SrTiV3O10 in P-1
functional: r2SCAN+U
bulk modulus B: 98 GPa

TiTa3B8 in P6/mmm
functional: r²SCAN
bulk modulus B: 301 GPa

Ba2InO4 in I4/mmm
functional: r2SCAN+rVV10
bulk modulus B: 102 GPa

Tm2C2Te in C2/c
functional: r2SCAN+rVV10
bulk modulus B: 87 GPa

ThGeS in I4/mmm
functional: r2SCAN+rVV10
bulk modulus B: 109 GPa

Nb2InB in P63/mmc
functional: r²SCAN
bulk modulus B: 153 GPa

Ba2Pt in R-3m
functional: r²SCAN
bulk modulus B: 15 GPa

FeB2 in Pnma
functional: GGA-PBEsol
bulk modulus B: 333 GPa

Th4AlGe in I422
functional: r2SCAN+rVV10
bulk modulus B: 75 GPa

zinc-blende ZnS in F-43m
functional: r2SCAN+rVV10
bulk modulus B: 81 GPa
measured: bulk modulus 77.1 GPa

NdNiGa2 in Cmmm
functional: r2SCAN+rVV10
bulk modulus B: 101 GPa

CsCu2TaSe4 in Ama2
functional: r²SCAN
bulk modulus B: 21 GPa

Ti5Si3N in P63/mcm
functional: r²SCAN
bulk modulus B: 172 GPa

MgB in R-3m
functional: r2SCAN+rVV10
bulk modulus B: 96 GPa

HfCrAl in Amm2
functional: r²SCAN
bulk modulus B: 114 GPa

KFe2S3 in Cmcm
functional: r²SCAN
bulk modulus B: 21 GPa

Rb2TiTeS2 in Cmcm
functional: r2SCAN+rVV10
bulk modulus B: 26 GPa

Mn5As4 in Cmc21
functional: r²SCAN
bulk modulus B: 70 GPa

Mg3BiSb in P3m1
functional: r2SCAN+rVV10
bulk modulus B: 45 GPa

Sr3Fe3TaSi2O14 in P321
functional: r2SCAN+U
bulk modulus B: 98 GPa

YCu4Hg in F-43m
functional: r²SCAN
bulk modulus B: 119 GPa

HoFe6Ga6 in Immm
functional: r²SCAN
bulk modulus B: 128 GPa

V2Mn3Al in Cmmm
functional: r²SCAN
bulk modulus B: 102 GPa

Li2ZnSnSe4 in I-42m
functional: r2SCAN+rVV10
bulk modulus B: 40 GPa

GaVF6 in R-3
functional: r2SCAN+U
bulk modulus B: 37 GPa

LiLuS2 in R-3m
functional: r²SCAN
bulk modulus B: 54 GPa

cubic Hf3N4
functional: r2SCAN+rVV10
bulk modulus B: 234 GPa
measured: bulk modulus 227 GPa (powder, compression measurements)

RaSr2MgSi2O8 in P-3m1
functional: r²SCAN
bulk modulus B: 110 GPa

Ta4Ir5 in Immm
functional: r²SCAN
bulk modulus B: 297 GPa

Ti8CN2 in C2/m
functional: r²SCAN
bulk modulus B: 167 GPa

AlVSe2O8 in P21/c
functional: r2SCAN+U+rVV10
bulk modulus B: 48 GPa

Cd4TeS3 in R3m
functional: r²SCAN
bulk modulus B: 53 GPa